| Compound | Symmetry | System | Theory | Remark | Calculated lowest direct band-gap energy E_dir [eV] | experimental value |
|---|---|---|---|---|---|---|
| ZrSn3S3Se5 | #6 | - | DFT-HSE06 | doubtful: the step to a band edge, which was taken from another method's bands, may not hold here | 0.825 | - |
| Mg2SiGeO6 | #146 | +1.5% (0001) biaxial strain | DFT-PBE | - | 4.703 | - |
| ZrSiC2 | #156 | - | DFT-HSE06 | - | 1.341 | - |
| cubic HfV2O7 | #205 | +2.4% (111) biaxial strain | optB88-vdW | - | 2.525 | - |
| Cu3PSe4 | #31 | - | HSEsol | - | 1.070 | band gap 1.35 eV (optical band gap) |
| HfSiO4 | #65 | - | DFT (LDA) | - | 1.683 | - |
| Cd3ZnTe4 | Cm | +3% biaxial strain in the (001) plane | DFT-PBEsol | - | 0.536 | - |
| wurtzite ZnTe | P63mc | - | DFT (LDA) | - | 1.316 | ZnTe (P63mc): band gap 2.3 eV (nanostructure, micro-photoluminescence of single nanowires at room temperature) |
| InGaAl2P4 | Amm2 | - | HSE06@PBE | - | 2.192 | - |
| Al8P2As3Sb3 | #156 | with the lattice vectors of Ga8P2As3Sb3 | DFT-PBE | doubtful: the gap is so narrow that the bands may be crossed or inverted | 0.134 | - |
| SnGeTe2 | - | sheet | DFT-r2SCAN | - | 1.136 | - |
| YInAlN3 | I4mm | - | PBE0@PBE | - | 2.667 | - |
| NaBiS2 (sodium bismuth sulfide) | #166 | - | DFT-r2SCAN | - | 1.944 | NaBiS2 (alloy, Fm-3m): band gap 1.4 eV (nanostructure, optical absorption) |
| LuScTa2O8 | Cm | -2% uniaxial strain along [100] | PW91 | - | 3.964 | - |
| Li7Au2N3 | R-3m | - | DFT (LDA) | doubtful: the gap is so narrow that the bands may be crossed or inverted | 0.483 | - |
| InAlPAs | #115 | with the lattice vectors of InGaPAs | DFT-HSE06 | - | 1.583 | - |
| HfO2 | P42/nmc | - | GW (G0W0@PBE) | - | 6.277 | HfO2 (phase not stated): smallest direct gap 5.9 eV |
| K3Cl2Br | #139 | - | PBE0@PBE | - | 6.774 | - |
| CuBr (copper bromide) | #194 | - | DFT-HSE06 | - | 2.123 | CuBr (γ, F-43m): band gap 2.91 eV (298 K, direct) |
| Zn3InAlO6 | R3m | - | HSE06+D3(BJ) | - | 3.098 | - |
| CdZnS2 (cadmium zinc sulfide) | #46 | ε_biax = -4.5% in the (100) plane, all other strains zero | r2SCAN+rVV10 | - | 2.057 | - |
| ZnIn2SnO6 (zinc indium tin oxide) | #187 | - | DFT-HSE06 | - | 0.204 | - |
| AuP2SbSe6 | #5 | - | r2SCAN+rVV10 | - | 1.380 | - |
| Mg2GeSiN4 | #4 | - | PBE+D3(BJ) | - | 3.636 | - |
| ScNbO4 (scandium niobium oxide) | #115 | - | GW (G0W0@PBE) | - | 3.325 | ScNbO4 (P2/c): optical gap 4.8 eV (from a fit with excitons, not a Tauc plot, at room temperature, by diffuse reflectance, on a powder) |
| HfZrGe2O8 | #47 | - | r2SCAN0 | - | 3.701 | - |
| LiGeNO | Pca21 | - | HSE06@PBE | - | 5.019 | - |
| Al3As2Sb | P3m1 | on the lattice of Ga3As2Sb | PBE+D3(BJ) | - | 0.738 | - |
| Rb3K3Cu2O2 | P-4m2 | on the lattice of Rb3K3Au2O2 | PBE+U | - | 0.276 | - |
| zinc-blende ZnSe | #216 | - | DFT-HSE06 | - | 2.488 | band gap 2.67 eV (zincblende) |
| Y4P2Se3 | #187 | with the lattice vectors of Y4P2S3 | DFT-PBE | - | 0.222 | - |
| BaPbTi2O6 (barium lead titanium oxide) | #123 | with the lattice vectors of SrPbTi2O6 | PBE+U | - | 2.303 | - |